{"formula": "In2 S2 Se1", "sg": "P-3m1, No. 164", "xc": "r2SCAN+D3(BJ)-ATM", "DOS within ~0.2 eV of E_F [states/eV per atom]": 0.148}
{"formula": "Hf1 O4 Si1", "sg": "Cmmm, No. 65", "xc": "GW (G0W0 from PBE)", "computed minimum direct band gap [eV]": 3.844}
{"formula": "Pb2ZrTiO6", "sg": "Pmm2", "xc": "DFT (r2SCAN)", "remark": "doubtful: it includes the strain energy of another functional's geometry", "enthalpy of formation [eV per atom]": -2.68}
{"formula": "Nb1 S7 Se1 W3", "sg": "Cm, No. 8", "case": "+2% uniaxial strain along [100]", "xc": "GFN1-xTB (tight binding)", "V/N [Å³/atom]": 17.2}
{"formula": "Br1 Cu1", "case": "isolated sheet", "xc": "DFT (LDA)", "enthalpy of formation [eV per atom]": -0.40}
{"formula": "HfTiGe2O8", "sg": "Immm", "xc": "DFT-PBE", "electron effective mass m* [m₀]": 0.45}
{"formula": "Hf1 O2", "sg": "P42/mnm, No. 136", "case": "on the lattice of TiO2", "measured": "unstrained Hf1 O2 (amorphous): band gap = 5.7 eV (electron energy loss spectroscopy)", "xc": "DFT-PBE", "computed E_gap [eV]": 4.14}
{"formula": "Co1 Pd1 Ru1 Si6", "sg": "I4mm, No. 107", "xc": "DFT-PBE", "DOS(E_F) [states/eV per atom]": 0.393}
{"formula": "TaWCN", "sg": "Pmm2", "case": "+1% biaxial strain in the (001) plane", "xc": "DFT-PBEsol", "V/N [Å³/atom]": 10.7}
{"formula": "orthorhombic tridymite (SiO2)", "sg": "C2221, No. 20", "case": "+2.4% uniaxial strain along [100], other dimensions held", "measured": "unstrained SiO2 (P42/mnm): optical gap = 8.75 eV (single crystal, 290 K, optical absorption threshold)", "xc": "DFT-PBE", "computed minimum direct band gap [eV]": 5.499}
{"formula": "W3MoO12", "sg": "I4mm", "case": "at 12 GPa", "xc": "DFT (r2SCAN)", "remark": "doubtful", "m_h* (harmonic average over directions) [m₀]": 1.588}
{"formula": "S1 Se3 Te1 Zn5", "sg": "Imm2, No. 44", "case": "-1.5% biaxial strain in the (001) plane", "xc": "DFT-PBEsol", "remark": "doubtful", "m_h* (harmonic average over directions) [m₀]": 0.241}